formula, space group, method, volume per atom [Å3/atom], observed
MgHfIr2, "Fm-3m, No. 225", PBEsol, 15.8, -
NaAuTe, "Cmme, No. 67", r2SCAN, 30.9, NaAuTe (P63/mmc): volume 25.54 Å³/atom (diffraction)
Be2ZrN2, "P63/mmc, No. 194", r²SCAN+rVV10, 8.6, -
Na2PdTeSe, Cmc21, r2SCAN, 24.8, -
Y2BiThO4, "P4/mmm, No. 123", r2SCAN, 18.2, -
Ta4N5, "I4/m, No. 87", r2SCAN, 11.2, -
LiSrH2Br, "P4/nmm, No. 129", PBEsol, 18.2, -
Cs2Te3, Immm, r²SCAN+rVV10, 42.8, -
layered perovskite Li2SrTa2O7, "I4/mmm, No. 139", HSE06, 11.8, volume 11.83 Å³/atom (diffraction)
Li6BeO4, P63mc, r2SCAN, 7.6, -
Y3Th2CoC2, "Pmmm, No. 47", r2SCAN, 22.7, -
PbPt2O4, Pnma, r2SCAN, 14.8, -